DFT results

At the r²SCAN+rVV10 level, BaTaNbO6 (Cm) shows a mean atomic volume of 15.5 Å³ per atom.
According to r²SCAN-L, MgScCu2 (Fm-3m) has a mean atomic volume of 16.0 Å³ per atom.
At the HSE06+D3(BJ) level, HSbS2 (C2/m, no. 12) (+1.6% (010) biaxial strain) shows a mean atomic volume of 20.2 Å³ per atom.
At the MACE-MPA-0+D3(BJ) (machine-learned potential) level, BaSr2NiO4 (C2/c, no. 15) (at 5 GPa) shows a mean atomic volume of 15.8 Å³ per atom.
According to N12, Al3B2As4Sb (R3m, no. 160) has a mean atomic volume of 19.7 Å³ per atom.
According to MACE-MPA-0 (machine-learned potential), CrCu3Te3Se (R3m) has a mean atomic volume of 25.9 Å³ per atom.
At the PBEsol level, CdTe (P63/mmc, no. 194) shows a mean atomic volume of 27.4 Å³ per atom. Experiment gives CdTe (F-43m) a volume of 34.01 Å³/atom (diffraction).
According to CHGNet 0.3.0 (machine-learned potential), Hf2ZrTiO8 (Imm2, no. 44) has a mean atomic volume of 12.4 Å³ per atom.
According to r2SCAN, Al3InSi2O10 (Pnn2, no. 34) has a mean atomic volume of 11.6 Å³ per atom.
At the HSE06 level, La2PdCuGe2 (P-6m2, no. 187) (at 3 GPa) shows a mean atomic volume of 22.0 Å³ per atom.
At the MACE-MPA-0 (machine-learned potential) level, LaHf3 (Cmmm) shows a mean atomic volume of 24.9 Å³ per atom.
At the PBEsol level, Ba2MgInZn2Ga4 (C222, no. 21) shows a mean atomic volume of 23.0 Å³ per atom.